Calculated properties

GGA-PBEsol run on cubic perovskite KGeI3 (remark: doubtful: the gap is so narrow that the bands may be inverted) finished: mean electron effective mass = 0.05 electron masses
GGA-PBEsol run on WReO6 in P4/mmm, at 8 GPa finished: change in volume = -2.930 %
MACE-MPA-0 (machine-learned potential) run on Ge3Cd3STe5 in Pmmm, #47 finished: lowest optical phonon at the zone centre (negative if imaginary) = -159.5 cm⁻¹
GGA-PBE run on Tl2CdSnTe4 in I-42m, #121 finished: mean electron effective mass = 0.18 electron masses
GGA-PBEsol run on MgMnC2O6 in R-3, #148 finished: computed band gap = 2.20 eV
r²SCAN run on PtBi2 in P31m, -1.5% biaxial strain in the (0001) plane finished: computed band gap = 0.00 eV [experiment: unstrained PtBi2 (trigonal layered, P31m): band gap 0 eV (metallic, no gap)]
MACE-MPA-0 (machine-learned potential) run on GeSiN2O in P21, #4, +1% biaxial strain in the (100) plane finished: volume = 13.4 Å³ per atom
GGA-PBE run on CsLaZr2O6 in Amm2, #38 finished: longest distance from Cs to its first shell of neighbours = 3.700 Å
PET-OMat-S (machine-learned potential) run on HfZr2Ti2N5 in Immm (remark: without LO-TO splitting) finished: highest zone-center phonon frequency = 574 cm⁻¹
GGA-PBEsol run on ZrRuN2 in R-3m, #166, -3% uniaxial strain along [11-20] finished: volume = 10.2 Å³ per atom
HSE run on NaLi2CuTiSe4 in P-42m, #111 finished: computed band gap = 2.58 eV
rigid-ion Morse (force field) run on ZrTi3O8 in C222, #21, -1.6% uniaxial strain along [001] finished: energy relative to the unstrained cell = 2.183 meV/atom, uniaxial stress, positive in tension = -3.570 GPa
GGA-PBEsol run on NaNbN2 in R-3m, #166, +1% biaxial strain in the (0001) plane finished: volume = 12.0 Å³ per atom
GW (G0W0 from PBEsol) run on InAl2P3 in Pmm2, #25, -3.6% biaxial strain in the (010) plane finished: computed smallest direct gap = 1.564 eV
DFT-LDA run on SnSe2 in Fd-3m, #227 (remark: without LO-TO splitting) finished: highest zone-center phonon frequency = 233 cm⁻¹
EAM (force field) run on FeCoPt in Imm2 finished: volume = 12.1 Å³ per atom
r²SCAN run on NaCrO2 in C2/m, #12, +1.12% shear strain between [010] and [001] finished: largest spin moment on one atom = 2.828 μB, energy relative to the unstrained cell = 0.277 meV/atom, shear stress = 0.785 GPa
GGA-PBE run on RbWN2F in P4/mmm, #123 finished: density of states within about 0.2 eV of the Fermi level = 0.343 states/eV per atom
PBE0 run on Sr2ScTaO6 in C2/c, #15 finished: computed smallest direct gap = 5.790 eV
WC run on Li4Co3OF8 in Cm, +2% biaxial strain in the (100) plane finished: computed band gap = 0.23 eV
GGA-PBE run on Al2CO in R3m, #160 finished: volume = 11.6 Å³ per atom
MACE-MPA-0 (machine-learned potential) run on CoNi2Cu in P2/m, -0.8% uniaxial strain along [010] finished: volume = 11.1 Å³ per atom
GGA-PBE run on BaLu2Hf in P-6m2 (remark: doubtful: it includes the strain energy of another functional's geometry) finished: formation energy = 0.27 eV per atom
r²SCAN run on PbRuO3 in Pm-3m, #221 finished: net magnetic moment = 0.42 μB per atom